First-principles data

indium aluminum nitride In₅Al₂N₇ (C2, No. 5), neutral vacant Al site (Va_Al), 28-atom cell, from the pure elements
functional: DFT (LDA)
remark: doubtful: it includes the strain energy of another functional's geometry
defect formation energy: 9.8 eV

CsLuS2 (P63/mmc), neutral S vacancy, 32-atom cell, from the pure elements
functional: MACE-MPA-0 (machine-learned potential)
defect formation energy: 4.2 eV

W-Mn compound WMn (Cmm2, No. 35), (010)-oriented surface, 8.5 Å film
functional: DFT-r2SCAN
net moment: 1.0 μB per atom

tin antimonide SnSb, (001) slab, about 9 Å thick
functional: DFT-PBEsol
lattice constant a: 4.306 Å
mean distance to the nearest neighbour: 2.972 Å
height between the outermost atoms: 6.012 Å

rhombohedral Bi2Se3 (R-3m), sheet, 1 layer
functional: DFT (LDA)
calculated smallest direct gap: 1.240 eV
expt.: Bi2Se3 (tetradymite-type, 2 quintuple layers, R-3m): optical gap 0.8 eV (few layers, film, 2 layers, optical absorption)

NaLiCl2 (P4/mmm)
functional: revPBE+D3(BJ)
volume: 19 Å³ per atom

AgCuAu2Sn2 (Immm), (100) surface, 6.1 Å film
functional: PW91
density of states within about 0.2 eV of the Fermi level: 0.313 states/eV per atom

ClCrO, two-dimensional crystal
functional: DFT-HSE06
calculated band gap: 3.4 eV

MgZnO2 (P3m1), (11-20) surface, 4.9 Å film
functional: SevenNet-0+D3(BJ) (machine-learned potential)
surface energy: 1.5 J/m²

potassium lanthanum titanium oxide KLaTi₂O₆ (P4/mmm, No. 123)
functional: vdW-DF-cx
calculated widest gap near the Fermi level: 1.845 eV
calculated gap between filled and empty levels: 1.845 eV

gallium aluminum arsenide GaAl₂As₃ (Imm2, No. 44), (100)-oriented surface, 8.0 Å film
functional: DFT-PBEsol
electron affinity: 4.2 eV

thallium indium sulfide TlInS₂ (I222, No. 23)
functional: DFT-r2SCAN
mean distance from In to its 4 nearest neighbours: 2.915 Å

Co-Ni compound Co₂Ni (P3̄m1, No. 164), (0001)-oriented surface, 12.0 Å film
functional: vdW-DF2
work function: 5.1 eV

V (Im-3m), Ta substituting for V, 1 in 32
functional: SevenNet-l3i5 (machine-learned potential)
substitution energy: 0.2 eV

calcium aluminum germanide Ca₃Al₂Ge₂ (Immm, No. 71), neutral Ge interstitial (Geᵢ), 35-atom cell, from the pure elements
functional: DFT-PBE
defect formation energy: 1.0 eV

BiCdClO₂ (P2₁/m, No. 11), two-dimensional crystal, 1 layer
functional: HSE06@PBE
ionization potential: 7.8 eV